DFT (PBE) run on Au₂S (Pn3̄m), under 1 GPa pressure finished: hole mass (harmonic mean over directions) = 0.505 m_e
DFT (PBEsol) run on NaCl-type MgSe finished: lattice constant a = 5.448 Å, density = 4.243 g/cm³, mean distance to the nearest neighbour = 2.724 Å, mean distance from Mg to its 6 nearest neighbours = 2.724 Å [experiment: a = 5.462 Å (rock salt), density 4.2 g/cm³ (rock salt)]
r2SCAN meta-GGA run on CuMo₂Ru (P4mm) finished: density = 10.43 g/cm³, mean distance to the nearest neighbour = 2.626 Å, lattice constant a = 3.181 Å, lattice constant c = 5.612 Å, mean distance from the Mo site to its 14 nearest neighbours = 2.839 Å
GFN1-xTB (tight binding) run on B2NP (P-4m2), +4.5% uniaxial strain along [001] finished: energy relative to the unstrained cell = 21.74 meV/atom, uniaxial stress, positive in tension = 17.69 GPa
DFT-LDA run on Sb₂Ti (I4/mcm) finished: volume = 20.6 Å³ per atom [experiment: volume 21.42 Å³/atom (293 K, diffraction)]
r2SCAN meta-GGA run on rock-salt InN (Fm-3m) finished: formation energy = 0.07 eV per atom [experiment: InN (P63mc): formation enthalpy -4.8 kcal/mol, or -0.104 eV/atom (298 K)]
DFT (PBEsol) run on ordered Nb₀.₅Ta₀.₅Mo (Cmmm) finished: bulk modulus = 237 GPa
GLLB-SC run on antifluorite K₂Se (Fm3̄m), in the unit cell of K₂S finished: mean electron effective mass = 0.40 electron masses
GW (G0W0@PBE) run on rock-salt ClLi (Fm3̄m) finished: calculated smallest direct gap = 9.081 eV [experiment: band gap 9.4 eV (rock salt, mostly low-temperature values)]
SCAN run on AlBP2 (P-4m2) (remark: doubtful: it includes the strain energy of another functional's geometry) finished: energy of mixing from BP and AlP in the F-43m structure = 280.6 meV/atom
PBEsol+D3(BJ) run on vacancy-ordered double perovskite Cl₆Rb₂Sn (Fm3̄m) finished: calculated smallest direct gap = 2.415 eV [experiment: optical gap 4.42 eV (powder, diffuse reflectance)]
LDA+SOC run on antifluorite Li₂Se (Fm3̄m) finished: hole mass (harmonic mean over directions) = 0.523 m_e